DFT results

Calculations on CoNi2Al4 (R-3m, No. 166) with vdW-DF-cx yield a DOS near EF (about ±0.2 eV) of 0.273 states/eV per atom.
With PBEsol, we obtain for a N substitutional on O in cubic rhenium trioxide (4.17% N substitution) (remark: doubtful) a DOS near EF (about ±0.4 eV) of 0.230 states/eV per atom.
With r2SCAN, we obtain for Sc3Pd2Ni (P4/mmm, No. 123) a DOS near EF (about ±0.4 eV) of 0.640 states/eV per atom.
With PBEsol, we obtain for V3CrRu4 (Im-3m) a formation energy per atom of -0.13 eV per atom.
With WC, we obtain for the LuAu3(100) surface (Pmmn, No. 59) (7.4 Å thick film) an electron work function of 4.06 eV.
Calculations on Sr2Pd2In3 (C2/m) with r2SCAN yield a formation energy per atom of -0.68 eV per atom.
Calculations on a neutral Pt vacancy defect (site 1 of 3) in Ca2Pt4Zn3Ga (P-4m2, No. 115) (simulation box of 30 atoms) with PBEsol yield a DOS near EF (about ±0.4 eV) of 0.357 states/eV per atom.
With LDA, we obtain for the Ta4IrCo(101) surface (P4/mcc, No. 124) (5.9 Å thick film) (remark: doubtful: it includes the strain energy of another functional's geometry) a surface energy of 3.32 J m-2.
Calculations on Sc2Bi2Sb2Te9 (Cm, No. 8) with r2SCAN+D3(BJ) yield a formation energy per atom of -0.61 eV per atom.
Calculations on TaCrAlC (P6_3mc, No. 186) with PET-OMat-S (machine-learned potential) (remark: without LO-TO splitting) yield a maximum zone-center phonon frequency (no LO-TO splitting) of 643 cm-1.
Calculations on a neutral Nb vacancy defect (next to 1 Ir, 12 Mn and 3 Nb) in Nb3Mn8Ir (P3m1, No. 156) (supercell size: 36 atoms, reference: pure elements) with HSE06 (remark: doubtful: it includes the strain energy of another functional's geometry) yield an E_f of 3.34 eV.
With HSE06, we obtain for a neutral Te vacancy defect (site 2 of 2) in La8SnBi3Te4 (R-3m, No. 166) (supercell size: 32 atoms, reference: pure elements) (remark: doubtful: it includes the strain energy of another functional's geometry) an E_f of 4.46 eV.
With HSE06, we obtain for Pb2TiSnO6 (P4/mmm, No. 123) a bulk elastic modulus of 184 GPa.
Calculations on Al8C2S7O (Cm, No. 8) with HSE06 yield a calculated density of 2.385 g/cm³, a mean distance to the closest neighbouring atom of 2.056 Å, an a of 9.971 Å, a b-axis lattice constant of 6.671 Å, a c-axis lattice parameter of 10.09 Å and a β (conventional cell) of 94.43 degrees.
With r2SCAN, we obtain for the ZrW4Mo5(110) surface (P4/mmm, No. 123) (8.9 Å thick film) a mean distance to the closest neighbouring atom of 2.661 Å, a z_max − z_min of the slab's atomic positions of 7.053 Å and a min. internuclear distance of 2.612 Å.
Experiment gives undoped MoO3 (orthorhombic alpha-MoO3, Pnma) a band gap of 3.2 eV. Calculations on a neutral Mo vacancy defect (site 3 of 4) in molybdenum(VI) oxide (P1, No. 1) (simulation box of 32 atoms) with PBEsol (remark: doubtful) yield a calculated max. energy gap near EF of 0.701 eV and a calculated electronic gap between occupied and empty levels of 0.701 eV.
Calculations on Ca9Ag18Cd2Ga16 (I4mm, No. 107) (closely spaced impurity pair) with r2SCAN (remark: doubtful) yield a binding energy Eb of the defect pair (negative for attraction) of -0.061 eV.
Calculations on the Pt7Au2(0001) surface (P-31m, No. 162) (20.6 Å thick film) with PBEsol yield a calculated VBM–CBM gap of 0.00 eV.
Calculations on the NiAuIn4(101) surface (P4/mmm, No. 123) (7.3 Å thick film) with r2SCAN yield an electron work function of 4.20 eV.
Calculations on a Br substitutional on Se (next to 2 Ge and 1 Sn) in a sheet of ordered Sn0.5Ge0.5Se (substituted fraction x = 1/16) with PBEsol (remark: doubtful) yield a substitution energy E_sub of 0.45 eV.
With r2SCAN, we obtain for Li4TaNbV2S8 (Imm2) an atomic volume of 15.1 A^3/atom.
With r2SCAN, we obtain for a neutral Cu vacancy in Li2Cu2TeO6 (C2/m) (33-atom cell) a net spin magnetization integrated over the cell of 1 μB and a maximum site-projected spin moment of 0.666 μB.
With DD-RSH-CAM, we obtain for WMoSeTe3 (P3m1, No. 156) a calculated max. energy gap near EF of 0.703 eV and a calculated electronic gap between occupied and empty levels of 0.703 eV.
With PBEsol, we obtain for the MoPd7(100) surface (I4/mmm, No. 139) (7.8 Å thick film) an electron work function of 5.01 eV.